| Crystal | Space group | Functional | Remark | Formation energy per atom [eV/atom] | lab value |
|---|---|---|---|---|---|
| Ni2MnGa | Fm-3m | GGA-PBEsol | - | -0.3 | formation enthalpy = -119 kJ/mol (give or take 0.04, by high-temperature direct reaction calorimetry) |
| Ga₂AsN₃ | R3 | AM05 | doubtful: it includes the strain energy of another functional's geometry | 0.1 | - |
| zirconium molybdenum nitride (ZrMoN₂) | P6̄m2 | MS2 | doubtful: it includes the strain energy of another functional's geometry | -0.9 | - |
| zirconium tungsten germanide (ZrWGe₂) | Pmmn | GGA-PBEsol | - | -0.2 | - |
| CoBi intermetallic | P6₃/mmc | AM05 | - | 0.3 | - |
| W₃Mn intermetallic | R3̄m | vdW-DF-C09 | doubtful: it includes the strain energy of another functional's geometry | 0.1 | - |
| Nb4Ga3Al | Pmmm | MACE-MPA-0 (machine-learned potential) | - | -0.3 | - |
| lutetium europium nickel phosphide (LuEu₂Ni₂P₃) | Cmcm | PBE+U | - | -1.0 | - |
| Cs₃SbAsI₉ | P3m1 | TPSS | - | -1.0 | - |
| hafnium zirconium oxide (Hf₃ZrO₈) | P4̄m2 | GGA-PBE | - | -3.5 | - |
| TaMoCo6 | P-6m2 | r²SCAN | - | 0.0 | - |
| CoAl₂ intermetallic | I4/mmm | GGA-PBE | - | -0.3 | - |
| FePdPtNi intermetallic | Pmmm | GGA-PBEsol | - | -0.1 | - |
| Ge2Ga2Te5 | P-3m1 | DFT-LDA | doubtful: it includes the strain energy of another functional's geometry | -0.1 | - |
| copper indium oxide (CuInO₂) | P4mm | AM05 | doubtful | -0.7 | - |
| CsRb3H2Br2 | I4/mmm | GGA-PBE | - | -1.0 | - |
| Co₂PBr | R3m | SevenNet-l3i5 (machine-learned potential) | - | -0.1 | - |
| InGa5P6 | P3m1 | GGA-PBEsol | - | -0.3 | - |
| barium aluminum hafnium oxide (BaAl₂HfO₆) | P4/mmm | GGA-PBE | - | -2.9 | - |
| magnesium zinc tin oxide (MgZnSn₄O₁₀) | Amm2 | MACE-MPA-0 (machine-learned potential) | - | -1.9 | - |
| In₃NPAs | Imm2 | PBEsol+D3(BJ) | doubtful: it includes the strain energy of another functional's geometry | 0.0 | - |
| Hf₂Si₄C₃Ge₃ | P3m1 | SevenNet-0 (machine-learned potential) | doubtful: it includes the strain energy of another functional's geometry | 0.1 | - |
| cadmium zinc sulfide (Cd₆ZnS₇) | Cm | PET-OMAD-S (machine-learned potential) | - | -0.7 | - |
| strontium aluminum hafnium oxide (SrAl₂HfO₆) | P4/mmm | GGA-PBEsol | doubtful: it includes the strain energy of another functional's geometry | -3.0 | - |
| NiFe intermetallic | R3̄m | WC | doubtful: it includes the strain energy of another functional's geometry | 0.0 | - |
| hafnium ruthenium nitride (Hf₂Ru₅N₇) | C2/m | GGA-PBE | doubtful | 0.0 | - |
| NbSi₃C₂Ge₂ | P3m1 | rev-vdW-DF2 | - | 0.1 | - |
| SrCuNiAs2 | I-4m2 | GGA-PBE | doubtful: it includes the strain energy of another functional's geometry | -0.6 | - |
| lead vanadium chromium oxide (PbVCrO₄) | Pnma | PBE+U | - | -2.1 | - |
| Pb₃Si₂C₃ | P3m1 | rev-vdW-DF2 | doubtful: it includes the strain energy of another functional's geometry | 0.9 | - |
| SnGeSi₆ | P4̄2m | DFT-LDA | - | 0.1 | - |
| HfPtSe4 | C2/m | rev-vdW-DF2 | - | -0.8 | - |